{"compound": "NbAlO₄", "space_group": "F4̄3m", "method": "RPA@r²SCAN", "formation energy [eV/atom]": -2.88}
{"compound": "CoMo3", "space_group": "Immm", "method": "SevenNet-l3i5 (machine-learned potential)", "formation energy [eV/atom]": 0.12}
{"compound": "Ga2AlN2Sb", "space_group": "Cm", "method": "RPA@r²SCAN", "remark": "doubtful: it includes the strain energy of another functional's geometry", "formation energy [eV/atom]": -0.37}
{"compound": "NaIrTe2", "space_group": "P-3m1", "method": "MS2", "formation energy [eV/atom]": -0.53}
{"compound": "NbW2C2", "space_group": "R-3m", "method": "HSE06", "formation energy [eV/atom]": -0.26}
{"compound": "BiSr₂SbO₆", "space_group": "C2/m", "method": "MACE-MPA-0 (machine-learned potential)", "formation energy [eV/atom]": -2.21}
{"compound": "Sc2GeTe", "space_group": "P63/mmc", "method": "r²SCAN+SOC", "formation energy [eV/atom]": -1.22}
{"compound": "BeKBr₃", "space_group": "Cmc2₁", "method": "PET-OMat-S+D3(BJ) (machine-learned potential)", "remark": "doubtful: it relaxed to a cell whose proportions differ from the given one's by over 8%", "formation energy [eV/atom]": -1.56}
{"compound": "VZnCaO₄", "space_group": "Imma", "method": "HSE06", "formation energy [eV/atom]": -2.35}
{"compound": "Cu₂ScCaSi₂", "space_group": "P3̄m1", "method": "LDA", "formation energy [eV/atom]": -0.60}
{"compound": "InSc₅N₆", "space_group": "P2/m", "method": "MACE-MPA-0 (machine-learned potential)", "formation energy [eV/atom]": -1.59}
{"compound": "CuRh₂Zr", "space_group": "P4/mmm", "method": "GGA-PBEsol", "formation energy [eV/atom]": -0.61}
{"compound": "ordered CdS₀.₅Se₀.₅", "space_group": "I4̄2d", "method": "PET-MAD-S 1.6 (machine-learned potential)", "formation energy [eV/atom]": -0.79}
{"compound": "ordered LaCoSn₀.₅Si₀.₅", "space_group": "P4mm", "method": "r²SCAN+rVV10", "formation energy [eV/atom]": -0.53}
{"compound": "LuPO4", "space_group": "P4/nbm", "method": "mBEEF", "formation energy [eV/atom]": -3.14, "lab value": "LuPO4 (I41/amd): formation enthalpy -1956 kJ/mol (powder, 298.15 K, oxide-melt solution calorimetry)"}
{"compound": "NiK₂Sr₂O₂S₂", "space_group": "I4/mmm", "method": "GGA-PBEsol", "formation energy [eV/atom]": -1.43}